First-principles data

With r2SCAN-L, we obtain for Zr3Mn2Zn (#123) a mean density of states in a window of roughly ±0.2 eV centred on EF of 0.924 states/eV per atom.
Calculations on a V_{Te}[0] center (site 2 of 2) in titanium(IV) telluride (#186) (supercell of 24 atoms, under tellurium-rich conditions) with optPBE-vdW yield a defect formation energy of 2.44 eV.
Calculations on Hf substituting for Zr (site 1 of 3) in Zr5TiN6 (C2/m) (1 in 15) with r2SCAN+SOC yield a mean density of states in a window of roughly ±0.4 eV centred on EF of 0.372 states/eV per atom.
With TM, we obtain for an Ag_{Rh}[0] center in Rh2AgZn3 (#123) (24 atoms per supercell, pure elements as reference) (remark: doubtful: it includes the strain energy of another functional's geometry) a defect formation energy of 0.67 eV.
Calculations on Sr4Mg3 (#139) with DFT-r2SCAN yield a mean density of states in a window of roughly ±0.2 eV centred on EF of 0.870 states/eV per atom.
Calculations on a B_{C} center (next to 2 Nb and 2 Si) in NbSi2C3 (#8) (on 1 of 15 sublattice sites) with DFT-r2SCAN yield a lattice parameter a of 5.512 Å, a unit-cell parameter b of 9.867 Å, a cell length c of 3.133 Å, a mean dopant–neighbour distance over the 4 closest atoms of 2.079 Å and a volume change per atom of 0.961 %.
Calculations on Na3VBr6 (#5) with DFT-PBEsol yield a mean density of states in a window of roughly ±0.2 eV centred on EF of 0.745 states/eV per atom, a spin polarization near the Fermi level of 100 %, a G_VRH of 6.94 GPa, a Young's modulus E in the Hill approximation of 17.31 GPa, a maximum local spin moment of 1.888 μ_B and a Poisson's ratio νH in the Hill approximation of 0.247.
Calculations on Sc6Ru4Ir (#44) with DFT-HSE06 yield a mean density of states in a window of roughly ±0.4 eV centred on EF of 0.436 states/eV per atom and a mixing energy relative to Sc6Ir5 and Sc6Ru5 in the Immm structure of 2.321 meV/atom.
With DFT-HSE06, we obtain for Al substituting for Ga in SrMgZnGa2 (I-4m2) (10% Al) a mean density of states in a window of roughly ±0.4 eV centred on EF of 0.367 states/eV per atom.
With DFT-PBEsol, we obtain for Zn substituting for Ga (site 1 of 5) in Ba2CuGa7 (C222) (1 in 21) a mean density of states in a window of roughly ±0.4 eV centred on EF of 0.377 states/eV per atom.
Calculations on a Pt_{Bi} center in rhombohedral double perovskite Ba2BiTaO6 (on 1 of 4 sublattice sites) with LC-ωPBE (remark: doubtful) yield a computed largest spacing between adjacent energy levels near the Fermi level of 2.197 eV. Measurements on Ba2BiTaO6 (R-3) find a band gap of 3.2 eV (film, 40 nm, optical absorption).
With r2SCAN+rVV10, we obtain for Hf2NiGeSi (#12) (remark: doubtful: it includes the strain energy of another functional's geometry) a formation energy from the elements of -0.85 eV atom⁻¹.
Calculations on the Au2InSn (11-20) surface (#160) (t_film = 5.9 Å) with DFT (LDA) (remark: doubtful: it includes the strain energy of another functional's geometry) yield a specific surface energy of 0.92 J/m².
With r2SCAN+D4, we obtain for CsKIn2O2 (P1) a computed Eg of 1.01 eV.
Calculations on Mg2Hf2SbAs (Cmcm) with PET-OMat-S (machine-learned potential) yield a transverse wave speed cT in a polycrystalline solid of 2.041 km/s and a Debye temperature derived from elastic moduli of 242.6 K.
Calculations on a Ge_{As} center in a sheet of AsP (on 1 of 24 sublattice sites) with DFT-r2SCAN yield a work function of 5.33 eV.
Calculations on the TiCo8 (110) surface (#139) (t_film = 10.5 Å) with DFT-PBEsol yield a computed Eg of 0.00 eV.
With DFT-PBEsol, we obtain for a Re_{Mo} center in D019 MoCo3 (#194) (16.7% Re-doped) a mean density of states in a window of roughly ±0.4 eV centred on EF of 0.941 states/eV per atom, a spin polarization near the Fermi level of 0.05 %, a total spin moment per cell of 4.535 μ_B and a maximum local spin moment of 0.313 μ_B.
With PET-OMat-S (machine-learned potential), we obtain for Pd substituting for Pt in Ca3Pt2In3 (P31m) (1 in 6) a substitution energy of 0.34 eV.
Calculations on Ba4GaGe7 (#187) with DFT-PBEsol yield a volume per atom of 27.0 Å³ per atom.
Calculations on Ba2Mg17 (#166) with DFT-r2SCAN yield a mean density of states in a window of roughly ±0.4 eV centred on EF of 0.492 states/eV per atom.
Calculations on a Se_{N} center (next to 4 Nb and 2 Zr) in ZrNbCN (#25) (on 1 of 8 sublattice sites) with DFT-PBEsol yield a substitution energy of 3.20 eV.
With DFT-PBEsol, we obtain for a V_{Si}[0] center (next to 3 Ge and 1 Sn) in Sn4Ge9Si3 (#1) (32 atoms per supercell, pure elements as reference) (remark: doubtful) a defect formation energy of 1.08 eV.
Calculations on the (001) surface of InAl8 (I4/mmm) (6.0 Å film) with DFT (LDA) yield a work function of 4.59 eV.
With DFT-r2SCAN, we obtain for a V_{Cr}[0] center (site 1 of 2) in Ba2SrCr2O8 (#160) (26 atoms per supercell, pure elements as reference) a defect formation energy of 11.62 eV.
With r2SCANh, we obtain for a S_{N} center (next to 1 Al, 1 Ge and 2 Mg) in MgAl2GeN4 (#6) (on 1 of 16 sublattice sites) a computed largest spacing between adjacent energy levels near the Fermi level of 1.436 eV, a computed electronic gap between occupied and empty levels of 0.908 eV, a total spin moment per cell of 1 μ_B and a maximum local spin moment of 0.146 μ_B.
Calculations on B-ditantalum pentoxide (#15) with DD-RSH-CAM yield a computed largest spacing between adjacent energy levels near the Fermi level of 5.368 eV and a computed electronic gap between occupied and empty levels of 5.368 eV. As measured, Ta2O5 (Amm2) has a band gap of 4.0 eV (powder, diffuse reflectance).
Calculations on a Pb_{Al} center (next to 4 Ag and 8 Al) in Ag6Al5 (#8) (on 1 of 15 sublattice sites) with HSEsol yield a mean density of states in a window of roughly ±0.4 eV centred on EF of 0.269 states/eV per atom.
Calculations on the Y3CoAl3Sn2 (10-10) surface (#189) (t_film = 18.6 Å) with DFT-HSE06 yield a work function of 3.60 eV.
Calculations on Ta3Fe (#223) with DFT-r2SCAN yield a lattice parameter a of 5.048 Å, a density ρ of 15.46 g/cc, an average nearest-neighbor distance ⟨dNN⟩ of 2.598 Å and a mean interatomic distance between tantalum and its 14 nearest neighbouring atoms of 2.933 Å.
Calculations on CaMgAgAu4 (#119) with DFT-PBEsol yield a mean density of states in a window of roughly ±0.4 eV centred on EF of 0.318 states/eV per atom and a mixing energy relative to CaMgAg5 and CaMgAu5 in the I-4m2 structure of -39.13 meV/atom.
With DFT-PBEsol, we obtain for a P_{C} center (site 1 of 6) in TiHf4NbC6 (#156) (on 1 of 24 sublattice sites) (remark: doubtful) a substitution energy of 0.78 eV.